Simulation summary

compound; symmetry; case; theory; remark; result; experiment
Mg2GeO4; Imma; neutral O vacancy (site 4 of 4), 28-atom cell, from the pure elements; PBEsol; -; energy of formation 4.39 eV; -
Zr2TiPdSi4; Pm; Ge substituting for Si (next to 2 Pd, 5 Si, 2 Ti and 3 Zr), 25% Ge; LDA; -; N(E) within ~0.4 eV of EF 0.458 states/eV per atom; -
ScAl3N4; Pm-3m; -; PET-OMAD-S (machine-learned potential); -; θD from elastic constants 1083 K; -
FeB-type YNi; -; -; PBEsol; -; cell volume per atom 19.3 A^3/atom; volume = 20.34 Å³/atom (diffraction)
zinc-blende SiGe; -; -; LDA; -; cell volume per atom 20.9 A^3/atom; -
ε-tantalum nitride(10-10); P-62m, #189; 15.0 Å film; PBEsol; -; surface energy per unit area 3.71 J/m2; -
Sn3SeTe2; C2/m, #12; -; MACE-MPA-0 (machine-learned potential); -; cell volume per atom 31.0 A^3/atom; -
In2SeS; R3m, #160; -; PBE+D3(BJ); -; "unit-cell parameter a 3.956 Å; cell length c 24.47 Å"; -
Hf3TiC4; Cmmm, #65; neutral Hf antisite on the Ti site, 32-atom cell, from the pure elements; BLYP; doubtful: it includes the strain energy of another functional's geometry; energy of formation -0.13 eV; -
rammelsbergite (nickel diarsenide); -; (0 1 0) surface plane, 8.6 Å film; r2SCAN; -; N(E) within ~0.2 eV of EF 0.443 states/eV per atom; -
TiNbMoSi6; P2, #3; neutral Nb antisite on the Ti site, 36-atom cell; r2SCAN; -; N(E) within ~0.4 eV of EF 0.305 states/eV per atom; -
LaY(11-20); P3m1, #156; 7.4 Å film; PBE; -; N(E) within ~0.2 eV of EF 1.865 states/eV per atom; -